Calculations on a (001) film of Cr (about 10 Å thick, with Mn for the outermost Cr) with LDA (remark: doubtful) yield a magnetic moment of 0.76 Bohr magnetons per atom. With SevenNet-0 (machine-learned potential), we obtain for a V_{P}^{0} center (site 3 of 3) in In4Ga2P3As3 (Cm) (36-atom cell, chemical potentials of the pure elements) an E_form of 1.85 eV. Calculations on the (010) surface of GaAlSe3 (Cc) (6.8 Å film) with HSE06@PBE yield a CBM depth below vacuum of 3.91 eV. With PBEsol, we obtain for Ga2NAs (P3m1) an average DOS within approximately ±0.2 eV of the Fermi level of 0.139 states/eV per atom. With PBE+D3(BJ), we obtain for Li substituting for Zn (site 2 of 2) in MgCdZn2O4 (Pm) (1 in 8) (remark: doubtful) a net spin magnetisation per cell of 0.001 μB and a highest spin moment of any atom of 0.000 μB. With PBEsol, we obtain for tungsten digermanide(001) (I4/mmm) (d_slab = 12.3 Å) an average nearest-neighbor distance of 2.676 angstrom, a slab thickness d between the centres of the outermost atoms of 10.95 angstrom and a shortest interatomic distance of 2.662 angstrom. Calculations on a neutral F vacancy in NaAuF4 (I4/mcm) (24-atom cell) with PBE+D3 yield a net spin magnetisation per cell of 0.999 μB and a highest spin moment of any atom of 0.500 μB. Calculations on cubic double perovskite strontium chromium rhenium oxide with PBE+U (remark: doubtful) yield a magnetic moment of 0.10 Bohr magnetons per atom. In the lab, Sr2CrReO6 (Fm-3m) shows a saturation moment per atom of 0.129 μB (film, magnetometry). Calculations on SnGe (P6_3/mmc) with r²SCAN+SOC (remark: doubtful: it includes the strain energy of another functional's geometry) yield a formation energy from the elements of 0.31 eV per atom. Calculations on InBiGaAlSb4 (I-4) with LDA yield a formation energy from the elements of 0.04 eV per atom. Calculations on Ta2V3CN4 (I4/mmm) with PBEsol yield a lattice parameter along the a axis of 2.979 angstrom, a lattice constant c of 21.31 angstrom, a density of 10.24 g/cm³, an average nearest-neighbor distance of 2.046 angstrom and a shortest interatomic distance of 1.903 angstrom. Calculations on a V_{Si}^{0} center in Ge2SiN4 (Cc) (28-atom supercell) with PBE0 (remark: doubtful) yield a calculated largest energy gap near the Fermi level of 2.371 eV.